Ag2BO2F (Cmcm) | r2SCAN + SOC | r2SCAN E_g w/ SOC: 1.56 eV
Na2ScF5 (Cmcm, orthorhombic) | r2SCAN + SOC | r2SCAN E_g w/ SOC: 7.36 eV
greenockite (cadmium sulfide) | r2SCAN + SOC | r2SCAN E_g w/ SOC: 1.66 eV [measured: band gap 2.41 eV (wurtzite, 300 K)]
Y2HfO5 (P21/c, monoclinic) | r2SCAN + SOC | r2SCAN E_g w/ SOC: 4.67 eV
Ag3(SeO4)F (P-43m) | r2SCAN + SOC | r2SCAN E_g w/ SOC: 0.64 eV
Na2S3 (sodium trisulfide) (C2/c, monoclinic) | r2SCAN + SOC | r2SCAN E_g w/ SOC: 1.30 eV
Li4P2O7 (lithium pyrophosphate) (P21/c, monoclinic) | r2SCAN + SOC | r2SCAN E_g w/ SOC: 6.54 eV
Pb2CdS3 (Imm2) | r2SCAN + SOC | r2SCAN E_g w/ SOC: 0.61 eV
La5As2O10Br (C2/m, monoclinic) | r2SCAN + SOC | r2SCAN E_g w/ SOC: 3.54 eV
Cu2ZnSnSeS3 (P1, triclinic) | r2SCAN + SOC | r2SCAN E_g w/ SOC: 0.37 eV
C22H16N2O (P1) | r2SCAN + SOC | r2SCAN E_g w/ SOC: 2.72 eV
C7H15ClN2O4 (P1, triclinic) | r2SCAN + SOC | r2SCAN E_g w/ SOC: 5.32 eV
BPSe4 (I-4) | r2SCAN + SOC | r2SCAN E_g w/ SOC: 1.46 eV
Na2Li2P2S6 (C2/m, monoclinic) | r2SCAN + SOC | r2SCAN E_g w/ SOC: 3.03 eV
C16H20N4O4 (P-1, triclinic) | r2SCAN + SOC | r2SCAN E_g w/ SOC: 3.35 eV
BaZnOS (barium zinc oxysulfide) (Pca21, orthorhombic) | r2SCAN + SOC | r2SCAN E_g w/ SOC: 2.27 eV [measured: BaZnOS (orthorhombic): band gap 3.9 eV]
KNa2ScBr6 (R3, rhombohedral) | r2SCAN + SOC | r2SCAN E_g w/ SOC: 3.67 eV
CuAu-ordered copper indium telluride (P-4m2, tetragonal) | r2SCAN + SOC | r2SCAN E_g w/ SOC: 0.19 eV [measured: CuInTe2 (I-42d): band gap 1.06 eV]
KBi(SO4)Cl2 (P212121, orthorhombic) | r2SCAN + SOC | r2SCAN E_g w/ SOC: 3.66 eV
K2PbSnBr6 (R3, rhombohedral) | r2SCAN + SOC | r2SCAN E_g w/ SOC: 1.55 eV
Pb7Cl2F12 (P-6) | r2SCAN + SOC | r2SCAN E_g w/ SOC: 4.23 eV
Rb2NaRhCl6 (P-3m1, trigonal) | r2SCAN + SOC | r2SCAN E_g w/ SOC: 2.02 eV
PbLa2I2 (P-3m1) | r2SCAN + SOC | r2SCAN E_g w/ SOC: 0.13 eV
C13H13NO3 (P-1, triclinic) | r2SCAN + SOC | r2SCAN E_g w/ SOC: 2.99 eV
FrNa2Be6(BO3)5 (C2) | r2SCAN + SOC | r2SCAN E_g w/ SOC: 4.93 eV
Fr2TlSbI6 (Fm-3m, cubic) | r2SCAN + SOC | r2SCAN E_g w/ SOC: 0.18 eV
Cs3SrPb2Cl9 (P-3m1, trigonal) | r2SCAN + SOC | r2SCAN E_g w/ SOC: 2.76 eV
Sr(IO3)2 (P-1) | r2SCAN + SOC | r2SCAN E_g w/ SOC: 3.99 eV
LaAg2BiS4 (P2/m, monoclinic) | r2SCAN + SOC | r2SCAN E_g w/ SOC: 0.74 eV
C13H12Br2N2Zn (P-1, triclinic) | r2SCAN + SOC | r2SCAN E_g w/ SOC: 1.88 eV
Sc2SnSe4 (Cmcm, orthorhombic) | r2SCAN + SOC | r2SCAN E_g w/ SOC: 0.69 eV
NaSrAsO4 (Pnma, orthorhombic) | r2SCAN + SOC | r2SCAN E_g w/ SOC: 4.40 eV